compound; symmetry; system; method; remark; result; observed
HgMn3S4; P-3m1; at 1.5 GPa; r²SCAN+rVV10; -; total magnetic moment per atom 0.38 μB/atom; -
δ-hafnium nitride; -; -; r2SCAN; without LO-TO splitting; top zone-centre optical mode 493 cm^-1; -
ordered Ta0.6Nb0.4N; Amm2; -; rSCAN; -; calculated energy band gap 0.00 eV; -
alpha-silicon nitride; P31c; -; non-SCC DFTB (tight binding); -; volume 10.4 Å^3/atom; volume 10.49 Å³/atom (diffraction)
Au2O3I; R-3m; -; SevenNet-l3i5 (machine-learned potential); -; volume 18.5 Å^3/atom; -
PtSSe; P3m1; -1% uniaxial strain along [1-100]; PBE+D3(BJ); -; average lateral strain 0.428 %; -
manganese diboride; P6/mmm; -; MACE-MPA-0 (machine-learned potential); "not the ground state; without LO-TO splitting"; top zone-centre optical mode 869 cm^-1; -
Fe4STe3; Pmm2; -; PBEsol; -; "cell parameter a 3.581 angstrom; lattice parameter b 7.230 angstrom; unit-cell edge length c 6.202 angstrom; mass per unit volume 6.600 g cm⁻³; mean nearest-neighbour (NN) spacing 2.344 angstrom; shortest Te–neighbor distance in the first coordination shell 2.482 angstrom"; -
Ag3CdNiSe4; P-43m; -0.5% uniaxial strain along [001]; LDA; -; total magnetic moment per atom 0.10 μB/atom; -
FeCo; Pm-3m; on the lattice of TiCo; r2SCAN; -; "Voigt–Reuss–Hill shear modulus 77.35 GPa; VRH Young's modulus 179.5 GPa; elastic tensor component C11 169.2 GPa; elastic tensor component C12 47.35 GPa; elastic tensor component C44 90.74 GPa; largest local spin magnetic moment μ_spin 3.182 μB"; unstrained FeCo (Pm-3m): ordered moment 2.8 μB (for Fe, ordered alloy, approximate, neutron diffraction and magnetization)
cadmium chloride; R-3m; -; PBE+D3(BJ); -; heat of formation -1.21 eV/atom; formation enthalpy -391.5 kJ/mol (C19, 298.15 K)
ordered InGa0.5Al0.5O3; R3; -; SevenNet-0+D3(BJ) (machine-learned potential); -; "elastic tensor component C44 66.03 GPa; Poisson's ratio from the Hill-averaged bulk and shear moduli 0.325; longitudinal sound velocity v_l (polycrystalline) 6.596 km s⁻¹; speed of sound (shear waves, polycrystal) 3.360 km s⁻¹; θ_D from elastic constants 503.5 K"; -
zirconium germanate; Cmmm; at 6 GPa; rigid-ion Morse (force field); -; volume 10.8 Å^3/atom; ZrGeO4 (I41/a) at ambient pressure: volume 10.41 Å³/atom (diffraction)
Co3NiSi8; Cmmm; +2% uniaxial strain along [100], other dimensions held; PET-OMat-S (machine-learned potential); -; "strain energy E_s 3.584 meV/atom; axial stress under uniaxial loading (tensile positive) 4.244 GPa"; -
potassium bromide; Fm-3m; on the lattice of KI; GW (G0W0@PBE); -; calculated energy band gap 6.51 eV; unstrained KBr (NaCl structure, Fm-3m): band gap 7.5 eV (approximate value)
silica; P6_322; -; LDA; doubtful; direction-averaged hole mass m_h (harmonic mean) 1.592 m_0; -